{"formula": "scheelite-type lutetium orthovanadate", "sg": "I4₁/a", "case": "substitutional titanium impurity at the lutetium site, substituted fraction x = 1/4", "observed": "undoped LuVO4 (I41/amd): band gap 3.8 eV (single crystal)", "xc": "BEEF-vdW", "computed largest energy gap near the Fermi level [eV]": 1.957, "computed HOMO-LUMO energy gap ΔEHL [eV]": 0.000}
{"formula": "strontium gallate", "sg": "Ama2", "case": "neutral vacancy on the oxygen sublattice (site 1 of 3), 42 atoms per supercell", "observed": "undoped SrGa2O4 (phase not stated): optical gap 4.7 eV (optical absorption)", "xc": "HISS", "computed largest energy gap near the Fermi level [eV]": 4.128, "computed HOMO-LUMO energy gap ΔEHL [eV]": 4.128}
{"formula": "Si₂C₃", "sg": "Cm", "xc": "DSH", "computed largest energy gap near the Fermi level [eV]": 1.551, "computed HOMO-LUMO energy gap ΔEHL [eV]": 1.551}
{"formula": "Sn3GeS4Se4", "sg": "P2/m", "case": "Te substituting for S (next to 3 Sn), 1 in 8", "xc": "PBE0-1/3", "computed largest energy gap near the Fermi level [eV]": 2.040, "computed HOMO-LUMO energy gap ΔEHL [eV]": 2.040}
{"formula": "cesium hexachloroplumbate(IV)", "sg": "P3̄", "xc": "HSE06", "computed largest energy gap near the Fermi level [eV]": 4.004, "computed HOMO-LUMO energy gap ΔEHL [eV]": 2.600}
{"formula": "kesterite Cu2ZnSnSe4", "sg": "I-4", "case": "Cd substituting for Sn, 1 in 4", "observed": "undoped Cu2ZnSnSe4 (I-4): band gap 1.0 eV (direct)", "xc": "HSE06", "remark": "doubtful", "computed largest energy gap near the Fermi level [eV]": 0.613}
{"formula": "titanium(IV) sulfide", "sg": "I4₁/amd", "case": "substitutional strontium impurity at the titanium site, substituted fraction x = 1/8", "observed": "undoped TiS2 (C6, P-3m1): optical gap 0.7 eV (298 K, Ti1+xS2, x near 0)", "xc": "r²SCANh", "computed largest energy gap near the Fermi level [eV]": 0.410, "computed HOMO-LUMO energy gap ΔEHL [eV]": 0.000, "maximum local spin moment [μ_B]": 0.000}
{"formula": "IGZO", "sg": "R3m", "case": "substitutional niobium impurity at the zinc site, substituted fraction x = 1/4", "observed": "undoped InGaZnO4 (R-3m): band gap 3.27 eV (powder, optical gap)", "xc": "r²SCAN+rVV10", "remark": "doubtful: the moment doesn't fit the electron count, so bands are partly filled on this k-mesh", "computed largest energy gap near the Fermi level [eV]": 1.948, "computed HOMO-LUMO energy gap ΔEHL [eV]": 0.000}
{"formula": "MgPb₂S₂Se", "sg": "I4/mmm", "case": "neutral vacancy on the magnesium sublattice, 30 atoms per supercell", "xc": "PBEsol", "computed largest energy gap near the Fermi level [eV]": 0.815, "computed HOMO-LUMO energy gap ΔEHL [eV]": 0.000}
{"formula": "KNaTiF6", "sg": "P312", "case": "neutral O interstitial, 27-atom cell", "xc": "PBEsol", "computed largest energy gap near the Fermi level [eV]": 3.096, "computed HOMO-LUMO energy gap ΔEHL [eV]": 3.096}
{"formula": "Al2In13Ga9Se24", "sg": "P31m", "case": "close pair", "xc": "HSE12", "computed largest energy gap near the Fermi level [eV]": 1.577, "computed HOMO-LUMO energy gap ΔEHL [eV]": 1.577}
{"formula": "HP-Bi2O3", "sg": "P31c", "observed": "Bi2O3 (α): band gap 2.85 eV (indirect)", "xc": "DSH", "computed largest energy gap near the Fermi level [eV]": 3.084, "computed HOMO-LUMO energy gap ΔEHL [eV]": 3.084}
{"formula": "MnBiSe2I", "sg": "C2/m", "xc": "evGW0@r²SCAN", "remark": "not the ground state", "computed largest energy gap near the Fermi level [eV]": 1.801, "computed HOMO-LUMO energy gap ΔEHL [eV]": 1.801}
{"formula": "Ga₂AlAs₃", "sg": "I4̄m2", "xc": "PBEsol", "computed largest energy gap near the Fermi level [eV]": 0.809, "computed HOMO-LUMO energy gap ΔEHL [eV]": 0.809}
{"formula": "K₂PbHfSe₄", "sg": "P2/m", "case": "neutral vacancy on the lead sublattice, 32 atoms per supercell", "xc": "PBEsol", "computed largest energy gap near the Fermi level [eV]": 0.702, "computed HOMO-LUMO energy gap ΔEHL [eV]": 0.000}
{"formula": "LaSbO4", "sg": "C2/c", "case": "P substituting for O (4-fold site), 1 in 16", "xc": "HISS", "remark": "doubtful", "computed largest energy gap near the Fermi level [eV]": 2.011}